DFT results

Q: What does MS-PBEl give for LiFe₃C (space group Pm3̄m)?
A: The density of states within about 0.2 eV of the Fermi level is 0.709 states/eV per atom, the spin polarisation near the Fermi level is -65.79 % and the largest spin moment on one atom is 1.845 μB.

Task: estimate the r²SCAN+rVV10 result for iron(II) sulfide (space group P6₃/mmc) (remark: doubtful: a missing or small moment may come from starting with too little spin, or none).
Answer: density of states within about 0.2 eV of the Fermi level 0.810 states/eV per atom and mean Fermi velocity 2.801 10⁵ m/s

Task: estimate the r²SCAN+D3(BJ)-ATM result for LiCa₂RuO₆ (space group I4/m) (-0.8% uniaxial strain along [110]).
Answer: density of states within about 0.2 eV of the Fermi level 0.314 states/eV per atom, spin polarisation near the Fermi level 98.56 % and largest spin moment on one atom 0.624 μB

Q: What does HLE17 give for RbSnTe₂ (space group I4/mcm)?
A: The density of states within about 0.2 eV of the Fermi level is 0.396 states/eV per atom.

Q: What does SCAN give for TiNi₄Au (space group F4̄3m) (at 2.5 GPa)?
A: The density of states within about 0.2 eV of the Fermi level is 0.606 states/eV per atom.

Q: What does r2SCAN give for Cr2B (space group I4/mcm) (-1% biaxial strain in the (001) plane)?
A: The density of states within about 0.2 eV of the Fermi level is 0.725 states/eV per atom, the energy relative to the unstrained cell is 3.438 meV/atom and the mean in-plane stress, positive in tension is -6.049 GPa.

Q: What does r2SCAN give for PrRuSi (space group P4/nmm) (on the lattice of PrNiSi) (remark: 4f moments left out)?
A: The density of states within about 0.2 eV of the Fermi level is 0.770 states/eV per atom and the largest spin moment on one atom is 0.000 μB.
When unstrained PrRuSi (P4/nmm) is measured, the ordered moment is 2.67 μB (for Pr, by neutron diffraction).

Task: estimate the PBEsol result for LaCoGe₃ (space group I4mm) (-1% biaxial strain in the (001) plane).
Answer: density of states within about 0.2 eV of the Fermi level 0.359 states/eV per atom, energy relative to the unstrained cell 2.530 meV/atom and mean in-plane stress, positive in tension -2.206 GPa

Task: estimate the BEEF-vdW result for TiWNiAl₅ (space group P2) (+1.5% uniaxial strain along [010]).
Answer: density of states within about 0.2 eV of the Fermi level 0.634 states/eV per atom, energy relative to the unstrained cell 2.736 meV/atom and uniaxial stress, positive in tension 3.897 GPa

Q: What does r²SCAN+rVV10 give for MnPSe₄ (space group C2/m)?
A: The density of states within about 0.2 eV of the Fermi level is 0.269 states/eV per atom, the spin polarisation near the Fermi level is -4.82 % and the largest spin moment on one atom is 3.021 μB.

Q: What does PBEsol give for ordered Ta₃W₀.₅Mo₀.₅ (space group I4/mmm) (+1% biaxial strain in the (110) plane, other dimensions held)?
A: The density of states within about 0.2 eV of the Fermi level is 1.100 states/eV per atom, the energy relative to the unstrained cell is 5.298 meV/atom and the mean in-plane stress, positive in tension is 4.872 GPa.

Task: estimate the LDA result for PdNiAu6 (space group I4/mmm).
Answer: density of states within about 0.2 eV of the Fermi level 0.491 states/eV per atom

Q: What does r2SCAN give for Co3Ni4 (space group I4/mmm) (at 2 GPa)?
A: The density of states within about 0.2 eV of the Fermi level is 0.887 states/eV per atom, the spin polarisation near the Fermi level is -71.74 % and the largest spin moment on one atom is 1.904 μB.

Task: estimate the HSE12s+SOC result for Ir₄Al₅ (space group P1̄).
Answer: density of states within about 0.2 eV of the Fermi level 0.165 states/eV per atom

Q: What does LDA give for HfWB2 (space group Amm2)?
A: The density of states within about 0.2 eV of the Fermi level is 0.178 states/eV per atom.

Q: What does PBEsol give for ordered PbCdS₁.₅Se₀.₅ (space group P4/mmm)?
A: The density of states within about 0.2 eV of the Fermi level is 0.141 states/eV per atom.

Task: estimate the LDA result for V2PdCu (space group P4/mmm).
Answer: density of states within about 0.2 eV of the Fermi level 0.967 states/eV per atom, mean Fermi velocity 3.186 10⁵ m/s, shear modulus (Hill average) 81.68 GPa, Young's modulus (Hill average) 218.9 GPa, elastic constant C11 271.9 GPa and elastic constant C12 231.9 GPa

Q: What does vdW-DF3-opt2 give for Ag₂SnPbTe₄ (space group Fmm2) (on the lattice of Ag2SnGeTe4)?
A: The density of states within about 0.2 eV of the Fermi level is 0.073 states/eV per atom.

Task: estimate the PBEsol result for Mo₂Sb₃ (space group R3̄c).
Answer: density of states within about 0.2 eV of the Fermi level 0.973 states/eV per atom

Task: estimate the LDA result for Ti₂AlN (space group P6₃/mmc) (+1.6% uniaxial strain along [0001]).
Answer: density of states within about 0.2 eV of the Fermi level 0.472 states/eV per atom

Task: estimate the PBEsol+SOC result for FeRuIr4 (space group P2/m).
Answer: density of states within about 0.2 eV of the Fermi level 1.011 states/eV per atom, largest spin moment on one atom 2.000 μB and largest orbital moment on one atom, in size 0.067 μB

Task: estimate the PBEsol result for Zr₃W₂ (space group I4/mmm) (+1.6% uniaxial strain along [001]).
Answer: density of states within about 0.2 eV of the Fermi level 1.494 states/eV per atom, energy relative to the unstrained cell 1.318 meV/atom and uniaxial stress, positive in tension 1.578 GPa

Task: estimate the HSE06 result for L12 Fe3Ga (space group Pm-3m) (spins up-up-down).
Answer: density of states within about 0.2 eV of the Fermi level 0.426 states/eV per atom, spin polarisation near the Fermi level 10.09 % and largest spin moment on one atom 3.107 μB
In the lab, Fe3Ga (Fm-3m) shows an ordered moment of 2.5 μB (for Fe).

Task: estimate the r2SCAN result for BaSrRhGe (space group R3m).
Answer: density of states within about 0.2 eV of the Fermi level 0.918 states/eV per atom and mean Fermi velocity 2.751 10⁵ m/s